rhombohedral Zr4SnS8 [R-3m, no. 166] | PBEsol | density of states within about 0.4 eV of the Fermi energy: 0.364 states/eV per atom
tetragonal V4N5 [I4/m, no. 87] | r²SCAN | cell volume per atom: 9 Å^3/atom
trigonal LiCaGaF6 [P312, no. 149], F_{i}⁰ defect, 27-atom cell | r²SCAN | total spin magnetic moment of the cell: 1 Bohr magnetons | largest atomic spin magnetic moment: 0.629 Bohr magnetons
W2Mo3S2Se8, two-dimensional crystal | r²SCAN | electron affinity: 4.0 eV
trigonal Rb2LiRhBr6 [P-3m1, no. 164], (10-10)-oriented surface, 12.6 Å film | TM | calculated minimum direct energy gap: 1.802 eV
AgAl3In2Se8 [P-4] | r²SCAN | CBM effective mass: 0.21 m_e
TiNi2Ga [P4/mmm], (110) surface, 8.5 Å film | PBEsol | work function Φ: 4.3 eV
monoclinic Sc6Ge2PTe3 [C2/m, no. 12], (010)-oriented surface, 11.8 Å film | PET-OMAD-S (machine-learned potential) | surface energy γ: 1.3 J/m2
Li2TlCl3 [Immm], (010) surface, 5.1 Å film | mBEEF | ionization potential (IP): 7.4 eV
Ga7NP2As4 [P1], neutral Ga vacancy (site 5 of 7), 28-atom cell | PBEsol | calculated energy gap between occupied and unoccupied states: 0.000 eV
rhombohedral Pb2CGe [R3m, no. 160], (11-20)-oriented surface, 4.0 Å film | r²SCAN | mean distance to the closest neighbouring atom: 2.338 Å | film thickness t from the outermost nuclear positions: 3.283 Å | closest atom–atom distance: 2.197 Å
CdSe [P42/mnm], (001) surface, 10.8 Å film | PBEsol | ionization potential (IP): 5.6 eV; vs expt.: CdSe (P63mc): ionisation energy 6.6 eV (photoemission threshold)
Al2Se3 [I41md], Zn substituting for Al, 1 in 16 | r²SCAN | ΔE_sub: 1.9 eV
AgZn4 [C2/m], (001) surface, 5.5 Å film | r²SCAN | work function Φ: 4.1 eV
cubic Ba4ScNb3O12 [Im-3m, no. 229], V_{O}⁰ defect (next to 1 Nb and 1 Sc), 40-atom cell, from the pure elements | PBEsol | ΔEf: 6.3 eV
orthorhombic MgScNi [Cmcm, no. 63], (001)-oriented surface, 9.4 Å film | mBEEF | density of states within about 0.2 eV of the Fermi energy: 0.803 states/eV per atom
monoclinic Ge7S2SeTe4 [Cm, no. 8], V_{S}⁰ defect (site 1 of 2), 42-atom cell | HISS | calculated energy gap between occupied and unoccupied states: 0.171 eV
orthorhombic Ag2HgGeSe2Te2 [Fmm2, no. 42], (110)-oriented surface, 9.2 Å film | LDA | electron affinity: 4.5 eV
rhombohedral Zr2TiVC4 [R3m, no. 160], W_{V} defect, 1 in 4 | r²SCAN | density of states within about 0.4 eV of the Fermi energy: 0.261 states/eV per atom
IrRhGe4 [I41/amd] | HSE12+SOC | calculated Eg: 0.0 eV
cubic gallium selenide [Fm-3m, no. 225] | MACE-MPA-0 (machine-learned potential) | isotropic shear modulus μ (Hill approximation): 28.19 GPa | Young's modulus (Voigt–Reuss–Hill average): 72.51 GPa | single-crystal elastic constant C11: 104.7 GPa | single-crystal elastic constant C12: 32.44 GPa | single-crystal elastic constant C44: 23.85 GPa | polycrystalline Poisson's ratio ν (Hill average): 0.286
trigonal CaAlSiH [P3m1, no. 156], (11-20)-oriented surface, 6.2 Å film | HSE06 | ionization potential (IP): 4.5 eV
monoclinic Ba2ThAg2Se5 [C2/m, no. 12], (010)-oriented surface, 4.3 Å film | MS1 | electron affinity: 2.6 eV
monoclinic K2LiBP2 [C2/m, no. 12] | MACE-MPA-0 (machine-learned potential) | bulk modulus B0: 26 GPa